1. monoclinic HfTiSn₂S₈ (No. 12): PBE cell volume per atom 23.3 A^3/atom
2. cubic ordered Ba₀.₅Ca₀.₅ (No. 221), (110) surface, 16.4 Å film: WC DOS within ~0.2 eV of EF 1.345 states/eV per atom
3. monoclinic ordered Zr₀.₅Ti₀.₅O₂ (No. 13), (001) surface, 7.7 Å film: LDA calculated energy band gap 2.33 eV; vs lab value: bulk Zr0.5Ti0.5O2 (alloy, Pbcn): band gap 3.65 eV (diffuse reflectance at room temperature)
4. rhombohedral indium(II) selenide (No. 160), sheet, 3 layers: r2SCAN+D3(BJ) EA 4.52 eV; vs lab value: InSe (layered, R3m): electron affinity 4.45 eV (few layers)
5. trigonal Y₃C₂I (No. 164), neutral iodine vacancy (V(I)), 24-atom cell, from the pure elements: PET-OMat-S (machine-learned potential) defect formation enthalpy ΔHf 2.61 eV
6. tetragonal RhCuAl₄ (No. 97), (100) surface, 11.9 Å film: PBE E_vac − EF 4.23 eV
7. bcc wolfram, (110) surface, 6.7 Å film: PBEsol average nearest-neighbor distance ⟨dNN⟩ 2.679 Å, film thickness measured between the outermost atomic centers 4.332 Å, minimum nearest-neighbour distance 2.679 Å
8. tetragonal YPaO₄ (No. 141), neutral lithium interstitial defect (Liᵢ), 24-atom cell: HSEsol (remark: doubtful) total spin moment per cell 0.000 μ_B, highest spin moment of any atom 0.000 μ_B
9. FeCo2Si6 (P-3m1), (10-10) surface, 13.0 Å film: PBEsol (remark: doubtful) DOS within ~0.2 eV of EF 0.601 states/eV per atom
10. Cd4Zn4Se3Te5 (Pm): MACE-MPA-0 (machine-learned potential) heat of formation -0.54 eV atom⁻¹
11. monoclinic PdPtGe (No. 8): r2SCAN DOS within ~0.4 eV of EF 0.196 states/eV per atom
12. LiBC5 (Amm2), neutral B-on-C antisite (site 1 of 3), 28-atom cell: PBE average outward breathing displacement of the defect's nearest neighbours 0.060 Å, largest host-atom relaxation distance 0.066 Å
13. monoclinic ZrO2 (P21/c), (010) surface, 10.4 Å film: HSE06@PBE calculated minimum vertical band gap 3.474 eV; vs lab value: bulk ZrO2 (monoclinic, P21/c): smallest direct gap 5.3 eV (electron energy loss spectroscopy)
14. orthorhombic TaWMo (No. 42): PET-MAD-S 1.6 (machine-learned potential) heat of formation -0.06 eV atom⁻¹
15. orthorhombic W₃Ge₂Si₄ (No. 42), neutral germanium vacancy (V(Ge)), 27-atom cell, from the pure elements: vdW-DF (remark: doubtful: it includes the strain energy of another functional's geometry) defect formation enthalpy ΔHf 0.82 eV
16. rhombohedral indium triphosphide (No. 166): r2SCAN+rVV10 (remark: doubtful) DOS within ~0.4 eV of EF 0.103 states/eV per atom